Calculated properties

DFT-PBEsol gives CuPt-ordered Ga0.5Al0.5As a lattice constant a of 4.011 Å, a lattice constant c of 19.65 Å, a density of 4.486 g/cm³ and a mean distance to the nearest neighbour of 2.455 Å. SevenNet-0 (machine-learned potential) predicts that Ni4N (tetranickel nitride) (No. 166) has an elastic Debye temperature of 401.1 K. HSE06@PBE predicts that AgRbO (No. 139) (-1.5% biaxial strain parallel to (001), zero out-of-plane strain) has a theoretical smallest direct gap of 3.040 eV. DFT-r2SCAN gives AlW2Hf2C3 (No. 164) (-3% (0001) biaxial strain) a lattice constant a of 3.106 Å, a lattice constant c of 24.31 Å, a density of 12.88 g/cm³, a mean distance to the nearest neighbour of 2.247 Å, a shortest distance from C to its first shell of neighbours of 2.079 Å and a longest distance from C to its first shell of neighbours of 2.300 Å. In the lab, unstrained AlPO4 (P3121) shows a volume of 12.86 Å³/atom (diffraction). DFT (LDA) gives AlPO4 (aluminium orthophosphate) (No. 4) (-1.5% (010) biaxial strain) a volume of 13.1 Å³/atom. DFT-PBEsol predicts that PbLi2PAs (No. 99) has a formation energy of -0.09 eV/atom. DFT (LDA) gives a 2D sheet of AsSc3SeTe5 (remark: doubtful) an ionization energy of 5.33 eV. DFT-PBEsol gives ZrC (zirconium(IV) carbide) (No. 186) (in the SnC lattice) a lowest optical phonon at the zone centre (negative if imaginary) of 68.33 cm⁻¹. PET-OMat-S (machine-learned potential) gives Sc2NbVGa4Sb4 (C222) a volume of 20.0 Å³/atom. DFT-PBE predicts that AlRuLa2O6 (No. 123) (pressure: 2.5 GPa) (remark: doubtful) has a net magnetic moment of 0.00 μB/atom. When Ti (P63/mmc) is measured, the shear modulus is 45 GPa, the Young's modulus is 106 GPa (hcp), the C11 is 162.4 GPa (hcp, single crystal, 298 K), the C12 is 92 GPa (α, hexagonal close-packed, single crystal, 298 K, adiabatic), the C13 is 69 GPa (hcp) and the C33 is 181 GPa (hcp alpha, single crystal, ultrasonic). GFN1-xTB (tight binding) predicts that hcp titanium has a shear modulus (Hill average) of 55.89 GPa, a Young's modulus (Hill average) of 149.4 GPa, an elastic constant C11 of 242.5 GPa, an elastic constant C12 of 119.0 GPa, an elastic constant C13 of 106.1 GPa and an elastic constant C33 of 227.7 GPa. RPBE predicts that MgBaF2Cl2 (No. 8) has a volume of 23.7 Å³/atom. As measured, PrO2 (Fm-3m) has a = 5.39 Å (fluorite type (C1)). DFT-PBE gives PrO2 (No. 225) a lattice constant a of 5.721 Å, a density of 6.135 g/cm³ and a mean distance to the nearest neighbour of 2.477 Å. DFT-PBE gives Al2CuAg (No. 47) a density of states within about 0.2 eV of the Fermi level of 0.244 states/eV per atom and a mean Fermi velocity of 11.26 10⁵ m/s. Stillinger-Weber (force field) gives ordered HgSe0.8Te0.2 (No. 119) a volume of 29.2 Å³/atom. DFT-PBEsol predicts that TaAl (P4/mmm) has a mean Fermi velocity of 5.456 10⁵ m/s. DFT-HSE06 predicts that MgGeFe4O8 (No. 216) (ferromagnetic order) has a theoretical band gap of 0.00 eV. DFT-PBEsol predicts that Mn3PdCo3 (No. 146) has a density of states within about 0.2 eV of the Fermi level of 1.431 states/eV per atom, a spin polarisation near the Fermi level of -11.98 % and a largest spin moment on one atom of 0.704 μB. DFT-PBEsol predicts that GeSiSb2O (No. 9) has a bulk modulus of 22 GPa. DFT-r2SCAN predicts that Zn2CdSeTe2 (No. 8) (+1.2% (010) biaxial strain) has a volume of 28.9 Å³/atom. When unstrained NbP (non-centrosymmetric body-centred tetragonal (NbAs type), I41md) is measured, the highest zone-centre phonon is 389.2 cm⁻¹ (single crystal, 300 K, polarized micro-Raman). WC predicts that NbP (niobium monophosphide) (No. 109) (uniaxial [110] strain of -3%) (remark: without LO-TO splitting) has a highest zone-center phonon frequency of 403 cm-1. DFT-PBE gives SnMgPb4Te6 (No. 164) (remark: doubtful) a mean electron effective mass of 0.12 m_e. DFT-PBE gives Ni13Dy4C4 (No. 65) a formation energy of -0.35 eV/atom. DFT-PBEsol predicts that V3Pb (P63/mmc) (+0.5% biaxial strain in the (0001) plane) has a density of states within about 0.2 eV of the Fermi level of 1.328 states/eV per atom, an energy relative to the unstrained cell of 0.462 meV/atom and a mean in-plane stress, positive in tension of 1.108 GPa. DFT-PBE gives a 2D sheet of NbZrHfSe6 (under an in-plane biaxial strain of -0.75%) (remark: doubtful) a density of states within about 0.2 eV of the Fermi level of 0.483 states/eV per atom. SevenNet-l3i5 (machine-learned potential) predicts that cubic perovskite barium zirconium oxide (optimized from Pm-3m input geometry) has an energy relative to the P63/mmc structure of -53.62 meV/atom. DFT-PBEsol gives NbBiBa2O6 (No. 123) a density of 7.186 g/cm³, a mean distance to the nearest neighbour of 2.241 Å, a lattice constant a of 4.270 Å, a lattice constant c of 8.524 Å and a mean distance from the Nb site to its 2 nearest neighbours of 1.915 Å. MACE-MPA-0 (machine-learned potential) predicts that AuCd2 (No. 140) (remark: without LO-TO splitting) has a highest zone-center phonon frequency of 162 cm-1. PET-OMAD-S (machine-learned potential) predicts that rock salt zirconium(III) nitride (uniaxial [001] strain of +1.5%) has an energy relative to the unstrained cell of 3.850 meV/atom and a uniaxial stress, positive in tension of 6.789 GPa. PET-OMat-S (machine-learned potential) gives WMn (P4/mmm) a volume of 13.5 Å³/atom. DFT-r2SCAN gives Mo2NbTi (No. 44) a volume of 16.3 Å³/atom. GFN1-xTB (tight binding) predicts that SnSi5 (No. 156) (remark: without LO-TO splitting) has a highest zone-center phonon frequency of 467 cm-1.